DFT results

| Crystal | Space group | System | observed | Method | Remark | Result |
|---|---|---|---|---|---|---|
| monoclinic In₃Ga₄AlAs₈ | Pm, no. 6 | - | - | PET-OMat-S (machine-learned potential) | without LO-TO splitting | ω_max(Γ) 340 cm^-1 |
| tetragonal TiNiSi₂ | P4/mmm, no. 123 | biaxial ε∥ = +1.5%, (010) plane | - | SevenNet-l3i5 (machine-learned potential) | - | atomic volume 13.1 Å3/atom |
| 24R-silicon carbide | - | biaxial ε∥ = -1.2%, (0001) plane | unstrained SiC (24R, R3m): band gap = 2.73 eV | GFN1-xTB (tight binding) | - | calculated bandgap 2.07 eV |
| orthorhombic ordered Hf₀.₂Ti₀.₈N | Immm, no. 71 | strained +1.2% in shear between [010] and [001] | - | DFT-PBEsol | - | calculated bandgap 0.00 eV |
| rhombohedral Hf₄TaC₅ | R3̄m, no. 166 | - | - | DFT-PBE | - | DOS within ~0.2 eV of EF 0.207 states/eV per atom |
| SnO2 | - | sheet | - | DFT-r2SCAN | - | electron affinity χ 5.61 eV |
| In3AlAs3Bi | R3m | - | - | SCAN | - | DOS within ~0.2 eV of EF 0.082 states/eV per atom |
| tetragonal strontium lanthanum gallate | I4mm, no. 107 | [110] axis strained uniaxially by +2% | - | WC | - | atomic volume 13.4 Å3/atom |
| trigonal Hf₃Cr₃C₄ | P3m1, no. 156 | - | - | DFT-r2SCAN | - | atomic volume 12.9 Å3/atom |
| rhombohedral ordered In₀.₅Al₀.₅P | R3m, no. 160 | biaxial ε∥ = -1%, (0001) plane | - | DFT-PBE | - | ε⊥ (normal to the (0001) plane) 0.542 % |
| CdI2-type tin diselenide | - | - | density = 6.01 g/cm³ (trigonal), a = 3.807, c = 6.128 Å (diffraction) | PBE+D3(BJ) | - | theoretical density 5.985 g/cm^3; mean distance to the closest neighbouring atom 2.731 Å; unit-cell parameter a 3.842 Å; lattice constant c 6.004 Å; mean distance between the selenium site and the 3 closest atoms 2.731 Å |
| orthorhombic Rb₂Ni₃S₄ | Fmmm, no. 69 | [010] axis strained uniaxially by -1.5% | - | DFT-PBEsol | - | lowest optical-branch frequency at the BZ center (negative for an imaginary mode) 69.59 cm^-1 |
| tetragonal manganese dioxide | P4₂nm, no. 102 | under an applied pressure of 8 GPa | MnO2 (P42/mnm) at ambient pressure: ordered moment = 2.34 μB (for Mn) | DFT (LDA) | - | maximum site-projected spin moment 2.597 μ_B |
| MnZnPCl | - | sheet | - | DFT-r2SCAN | not the ground state; doubtful | electron affinity χ 4.31 eV |
| tetragonal Ti₂CS₂ | I4/mmm, no. 139 | - | - | DFT-PBE | doubtful | DOS within ~0.2 eV of EF 0.237 states/eV per atom |
| cubic Dy₂IrNi | Fm3̄m, no. 225 | [001] axis strained uniaxially by +1.5% | - | DFT-PBEsol | - | total magnetic moment per atom 2.41 μB per atom |
| rhombohedral BiAsSe₂Te | R3m, no. 160 | - | - | DFT-PBEsol | - | electron band mass 0.11 mₑ |
| orthorhombic BaSrZrTiO₆ | Pmmm, no. 47 | [010] axis strained uniaxially by -1.6% | - | CHGNet 0.3.0 (machine-learned potential) | - | ΔE vs. the undeformed cell 2.220 meV atom⁻¹; axial stress under uniaxial loading (tensile positive) -3.253 GPa |
| L10 CuNi | P4/mmm | +3% uniaxial strain along [100], other dimensions held | - | MEAM (force field) | - | lowest optical-branch frequency at the BZ center (negative for an imaginary mode) 173.9 cm^-1 |
| rhombohedral Al₆ScInN₈ | R3̄m, no. 166 | biaxial ε∥ = +1%, (0001) plane | - | DFT-PBE | - | ΔE vs. the undeformed cell 3.247 meV atom⁻¹; average of the two in-plane principal stresses (tension taken as positive) 5.649 GPa |
| Hg2SeTe | R3m | - | - | SevenNet-l3i5 (machine-learned potential) | - | atomic volume 34.0 Å3/atom |
| trigonal Al₃P₂As | P3m1, no. 156 | - | - | DFT-HSE06 | - | calculated Eg (direct) 3.222 eV |
| Ba3HfTi2O9 | Amm2 | - | - | DFT (LDA) | doubtful: it includes the strain energy of another functional's geometry | ΔHf -3.71 eV/atom |
| trigonal Bi₂AlN₃ | P3̄m1, no. 164 | under an applied pressure of 3 GPa | - | HSE03 | - | calculated bandgap 0.00 eV |
| tetragonal AuIn | P4/mmm, no. 123 | [001] axis strained uniaxially by +3% | - | DFT-PBE | - | atomic volume 21.5 Å3/atom |
| orthorhombic barium titanate | - | biaxial ε∥ = +2.4%, (001) plane | unstrained BaTiO3 (P4mm): electron mass = 6.5 m_e | DFT (LDA) | - | electron band mass 0.90 mₑ |
| rhombohedral ordered Hg₀.₂Zn₀.₈S | R3m, no. 160 | [11̄00] axis strained uniaxially by -0.5% | - | DFT-PBEsol | - | atomic volume 20.3 Å3/atom |
| hexagonal CaPd₅ | P6/mmm, no. 191 | - | - | DFT-PBEsol | - | lowest optical-branch frequency at the BZ center (negative for an imaginary mode) 51.05 cm^-1 |
| orthorhombic Ba₃ZrTi₂O₉ | Pmm2, no. 25 | under an applied pressure of 4 GPa | - | GLLB-SC | - | electron band mass 1.24 mₑ |
| rhombohedral MgScGaO₄ | R3m, no. 160 | biaxial ε∥ = +0.8%, (0001) plane | - | DFT-PBEsol | - | atomic volume 11.3 Å3/atom |
| B2TaNbO8 | I-4m2 | - | - | DFT (LDA) | - | directionally averaged hole effective mass (harmonic mean) 1.838 mₑ |
| rock salt aluminum nitride | - | - | AlN (P63mc): volume = 10.43 Å³/atom (diffraction) | DFT (LDA) | - | atomic volume 8.1 Å3/atom |